## trigonal Nb3WAl2C2 [P3m1]
DFT (LDA) results
near-Fermi-level density of states (DOS, window half-width ≈ 0.4 eV): 0.386 states/eV per atom

## LiCdPSe4 [I-4], (100) surface, 9.3 Å film
DFT (LDA) results
ionization potential (IP): 5.9 eV

## cubic Mg6MnO8 [Fm-3m], neutral O_i center, 30-site supercell, all Δμ = 0 relative to the elemental phases
r2SCAN+rVV10 results
remark: doubtful: it includes the strain energy of another functional's geometry
ΔEf: 2.3 eV

## tetragonal CsAgO [I4/mmm]
MACE-MPA-0 (machine-learned potential) results
shear modulus (VRH average): 5.34 GPa
E_VRH: 14.80 GPa
C11: 30.65 GPa
C12: 14.93 GPa
C13: 15.54 GPa
C33: 43.57 GPa

## monoclinic Zr2TiN2 [C2/m]
SevenNet-l3i5 (machine-learned potential) results
mean atomic volume: 14 Å³ per atom

## Al3GaSb2As2 [Cmm2]
DFT-PBEsol results
Vickers hardness HV from an empirical formula: 5.105 GPa
vL (polycrystal): 4.935 km/s
aggregate shear-wave velocity VS: 2.785 km/s
Debye temperature from elastic constants: 311.7 K

## MgCdZn6S8 [P-42m], In substituting for Zn (site 1 of 3), 1 in 12
DFT-r2SCAN results
a: 5.528 Å
lattice constant c: 11.09 Å
average of the 4 shortest interatomic distances from the doping site: 2.628 Å
relative variation of the volume per atom: 2.750 %

## TaMo4N5 [Amm2]
HSEsol results
near-Fermi-level density of states (DOS, window half-width ≈ 0.4 eV): 0.413 states/eV per atom

## Co2BiO6 [P-31m], (11-20) surface, 4.9 Å film
DFT-PBEsol results
calculated band gap: 0.0 eV

## tetragonal Pd3CuIn2 [P4/mmm], (110) slab, 6.9 Å thick film
DFT-HSE06 results
remark: doubtful: it includes the strain energy of another functional's geometry
E_surf: 0.9 J/m²

## BaYCo4P4 [P4/mmm], neutral Y vacancy, 40-atom cell, from the pure elements
DFT-PBEsol results
remark: doubtful
ΔEf: 3.8 eV

## orthorhombic ordered Ga0.25Al0.75P [Pmm2], neutral Al_Ga center, biaxially strained by -0.75% in the (100) plane ({110} in cubic notation), cell of 32 atoms
GW (G0W0 from HSE06) results
calculated largest gap near EF: 2.184 eV
calculated occupied-unoccupied gap: 2.184 eV

## tetragonal LaPd2GeSb [P4/nmm]
r2SCAN+SOC results
near-Fermi-level density of states (DOS, window half-width ≈ 0.2 eV): 0.393 states/eV per atom

## B2 VRu [Pm-3m], (110) surface, 16.8 Å film
SOGGA results
electron work function: 4.7 eV

## orthorhombic GeSbTe [Pnna], 2D slab, 2 ML
DFT (LDA) results
ionization potential (IP): 5.2 eV

## 2H-NbSe2 [P63/mmc], Al substituting for Nb, 1 in 8
N12 results
remark: doubtful: the cells may differ in a second way, such as a distortion that only some of them made, so their differences needn't come from the stated change
near-Fermi-level density of states (DOS, window half-width ≈ 0.4 eV): 0.687 states/eV per atom

## Sr2NbO4 [I4/mmm], (100) surface, 6.0 Å film
TASK results
electron work function: 2.1 eV

## monoclinic CrAuSe4 [P2/m], neutral V_Au center, supercell size: 24 atoms
DFT-PBEsol results
near-Fermi-level density of states (DOS, window half-width ≈ 0.4 eV): 0.294 states/eV per atom
total spin magnetic moment of the cell: 0.001 μ_B
maximum local spin moment: 2.712 μ_B

## orthorhombic Sr2Au3Sn4Ge [C222], Cu_Au center (5-fold site), site fraction 1/9
DFT-r2SCAN results
a: 6.670 Å
cell length b: 6.699 Å
lattice constant c: 11.25 Å
average of the 5 shortest interatomic distances from the doping site: 2.646 Å
relative variation of the volume per atom: -1.215 %

## cubic Ca6Ag16N [Im-3m], neutral V_Ca center, 46-site supercell, all Δμ = 0 relative to the elemental phases
PET-OMat-S (machine-learned potential) results
ΔEf: 1.8 eV

## P2S3 [Pmn21], sheet, 4 layers
MACE-MPA-0+D3(BJ) (machine-learned potential) results
cleavage energy Ecl: 0.2 J/m²

## cubic V [Im-3m], (11-20) slab, 10.7 Å thick film
DFT (LDA) results
calculated band gap: 0.0 eV
lab value: bulk V (Im-3m): band gap 0 eV (a metal, no gap)

## Fe2NiGa [F-43m]
DFT-r2SCAN results
near-Fermi-level density of states (DOS, window half-width ≈ 0.2 eV): 0.480 states/eV per atom
mean Fermi velocity ⟨vF⟩: 4.507 10⁵ m/s
near-EF spin polarization: -22.98 %
maximum local spin moment: 2.871 μ_B

## orthorhombic Ti3CN2 [Cmcm], (110) slab, 8.0 Å thick film
DFT (LDA) results
calculated band gap: 0.0 eV

## HfTi2Cu3Ga3 [Amm2]
PET-OMat-S (machine-learned potential) results
bulk modulus K: 123 GPa

## tetragonal In4P2AsSb [P-4m2], Se_Sb center, site fraction 1/4
DFT-HSE06 results
calculated largest gap near EF: 0.329 eV
calculated occupied-unoccupied gap: 0.000 eV

## tetragonal SrGeP2 [I-42d], La_Sr center, site fraction 1/8
DFT-r2SCAN results
calculated largest gap near EF: 0.747 eV
calculated occupied-unoccupied gap: 0.000 eV

## CdZnSe2 [R3m], neutral Cd-on-Zn antisite (site 1 of 2), 32-atom cell
DFT-r2SCAN results
mean outward displacement of first-shell atoms from the defect site: 0.137 Å
maximum displacement of a host atom from its unrelaxed position: 0.146 Å

## Ti3VO6 [Pm]
DFT-PBEsol results
near-Fermi-level density of states (DOS, window half-width ≈ 0.4 eV): 0.449 states/eV per atom
near-EF spin polarization: -0.79 %
maximum local spin moment: 0.177 μ_B

## monoclinic Mo3S3SeTe2 [Cm], 2D slab, layer count 1
PET-MAD-S 1.6+D3(BJ) (machine-learned potential) results
cleavage energy Ecl: 0.4 J/m²

## orthorhombic HfZr2N [Immm], (100) slab, 9.9 Å thick film
DFT-r2SCAN results
near-Fermi-level density of states (DOS, window half-width ≈ 0.2 eV): 0.776 states/eV per atom

## tetragonal Hf3Au5 [P4/mmm], neutral Au_Hf center (10-fold site), supercell size: 32 atoms
DFT-r2SCAN results
mean outward displacement of first-shell atoms from the defect site: 0.037 Å
maximum displacement of a host atom from its unrelaxed position: 0.047 Å